DFT results

Task: estimate the DFT (r2SCAN) result for the (100) surface plane of La5IrSe4 (lanthanum iridium selenide) [I4/m, no. 87].
Answer: surface energy per unit area 0.73 J m-2

Q: What does DFT (r2SCAN) give for intermetallic LiTmCu4 (110) [F-43m, no. 216] (remark: on (110), O next to Li and Tm, H to Cu and Tm)?
A: The energy barrier for H2O dissociation from the molecularly adsorbed state (r²SCAN) is 0.18 eV and the r2SCAN saddle-point energy for H2O dissociation is -0.822 eV.

Task: estimate the r2SCAN+rVV10 result for EuGeBr [P-3m1, no. 164].
Answer: layer exfoliation energy 12.9 meV/Å^2

Task: estimate the DFT (r2SCAN) result for BaMg2Si2O7 [Cmcm, no. 63].
Answer: volume 14.0 Å³ per atom
Experimentally, BaMg2Si2O7 (C2/c) has a volume of 13.19 Å³/atom (diffraction).

Q: What does DFT (r2SCAN) give for intermetallic Mg2RhIn5 (021) [Cmcm, no. 63]?
A: The r2SCAN-calculated hydrogen adsorption energy ΔE_H is -0.52 eV.

Task: estimate the the study of a defect (r2SCAN+rVV10, against HSE06's band edges) result for interstitial H in GaAl4Sb5 [Imm2].
Answer: formation energy of the defect with the Fermi level at mid-gap, under growth conditions that favour it 1.69 eV

Task: estimate the the study of doping limits (r2SCAN+rVV10, against HSE06's band edges) result for Ag2HfTe3 [C2/m].
Answer: n-type pinning energy below the CBM 0.53 eV and p-type dopability limit above the valence band edge 0.04 eV

Task: estimate the DFT (r2SCAN) result for Ca2CoRu3B4 (calcium cobalt ruthenium boride) [C2, no. 5].
Answer: shear modulus μ 47 GPa and modulus of elasticity 129 GPa

Task: estimate the DFT (r2SCAN) result for Sc2RuHg [Fm-3m].
Answer: shear modulus μ 33 GPa and modulus of elasticity 90 GPa

Q: What does the RPA on two polymorphs (on r2SCAN's orbitals) give for rhombohedral Sb2Se3?
A: The ΔE_RPA (this structure minus the other) is 21 meV/atom.

Task: estimate the r2SCAN+rVV10 result for Zn3Al2Se6 (zinc aluminum selenide) [C2, no. 5].
Answer: shear modulus μ 28 GPa and modulus of elasticity 71 GPa

Q: What does DFT (r2SCAN) give for Ti3FeAs2 (titanium iron arsenide) [Pmc2_1, no. 26]?
A: The net spin moment is 0.00 μB per atom.

Q: What does r2SCAN+rVV10 give for Cu2HgGeTe2S2 (100) [C2, no. 5]?
A: The VBM depth below vacuum is 4.86 eV.

Q: What does the study of doping limits (r2SCAN, against HSE06's band edges) give for CdGa4Sb4S [Cm, no. 8]?
A: The p-type dopability limit above the valence band edge is -0.42 eV, the n-type pinning energy below the CBM is 0.04 eV and the max(n-type doping limit below CBM, p-type doping limit above VBM) is 0.04 eV.

Task: estimate the hybrid DFT (HSE06) result for HoSc(BO3)2 [R-3, no. 148].
Answer: ΔE_f -3.21 eV atom⁻¹

Q: What does hybrid DFT (HSE06) give for Ag2InGaS4 [I-42m]?
A: The calculated VBM–CBM gap is 1.53 eV.

Q: What does DFT (r2SCAN) give for La2MoO6 [I41/acd]?
A: The shear modulus μ is 48 GPa and the modulus of elasticity is 125 GPa.

Task: estimate the DFT (r2SCAN) result for intermetallic MgMn6Sn6 (0001) [P6/mmm, no. 191].
Answer: r2SCAN-calculated energy of nondissociative adsorption of H2O -1.12 eV

Task: estimate the DFT (r2SCAN) result for Ba4PtTi3O12 (barium platinum titanium oxide) [R-3m, no. 166].
Answer: shear modulus μ 64 GPa and modulus of elasticity 165 GPa

Q: What does r2SCAN+rVV10 give for intermetallic Mg2Ag5Cd [P4/mmm, no. 123]?
A: The ΔE_f is -0.12 eV atom⁻¹.

Task: estimate the DFT (r2SCAN) result for the (131) surface of MnFeB [Fmmm].
Answer: work function φ 4.44 eV

Task: estimate the DFT (r2SCAN) result for Hg8Cd3WTe8S4 [Cm, no. 8].
Answer: ΔE_f -0.20 eV atom⁻¹

Q: What does DFT (r2SCAN) give for the (111) surface plane of La2Rh6P (lanthanum rhodium phosphide) [Fm-3m, no. 225]?
A: The surface energy per unit area is 1.61 J m-2.

Q: What does DFT (r2SCAN) give for the (105) surface plane of YRh2Ge2 (yttrium rhodium germanide) [I4/mmm, no. 139]?
A: The work function φ is 4.00 eV.